DFT results

Within r²SCAN, a lanthanum trifluoride(210) slab (space group Pnma) is found to have a surface energy of 0.70 J/m².

Within r²SCAN, Hf<sub>2</sub>GeSi<sub>3</sub> (space group I-4m2) is found to have an energy of formation of -0.54 eV per atom.

Within r²SCAN, Sc<sub>2</sub>Se (space group P4/nmm) is found to have a net moment of 0.00 μB per atom.

Within spin-polarised G0W0@r²SCAN (with PBEsol+U's spin-orbit coupling added), Mn(SeO3)(SeO4) (space group P-3) (start: r²SCAN) is found to have a band gap by G0W0 from r2SCAN with spin-orbit coupling of 3.09 eV, a splitting of the conduction edge between the spins by G0W0 from r2SCAN with spin-orbit coupling of 0.00 eV and a margin from the conduction edge up to the lowest empty d level by G0W0 from r2SCAN with spin-orbit coupling of 0.00 eV.

The (21-30) surface of wurtzite BAs (space group P63mc) was studied in r²SCAN, where its surface energy equals 1.33 J/m².

Within r²SCAN, silicon sesquioxide (space group R-3c) is found to have a bulk modulus of 40 GPa.

orthorhombic calcium zirconium oxide was studied in r²SCAN, where its density equals 4.62 g/cm³, its energy above competing phases equals -20 meV/atom and its cohesive energy equals 6.84 eV/atom. When it is measured, the density is 4.621 g/cm³ (perovskite type, X-ray cell volume).

Ga<sub>3</sub>MgOS<sub>4</sub>Cl (space group P-3m1) was studied in HSE, where its calculated least direct gap equals 2.50 eV.

Cu<sub>4</sub>LaCa (space group P6/mmm) was studied in r²SCAN, where its shear modulus equals 18 GPa and its Young's modulus equals 49 GPa.

Within r²SCAN, the hydrogen interstitial in CrZn<sub>4</sub>Mg<sub>11</sub>S<sub>16</sub> (space group I4/mmm) is found to have a binding energy of one added H atom of -1.04 eV, a volume that one added H atom takes up of 15.2 Å³ and a change of the cell's net moment with one H atom added of -0.44 μB.

Nb2N3 (space group Immm) was studied in r²SCAN, where its bulk modulus equals 263 GPa. Experimentally, Nb2N3 (Pnma) has a bulk modulus of 300 GPa (compression in a diamond anvil cell).

Within r²SCAN, Nb<sub>11</sub>AuLi<sub>60</sub>O<sub>60</sub> (space group P2/m) is found to have an energy of formation of -2.38 eV per atom.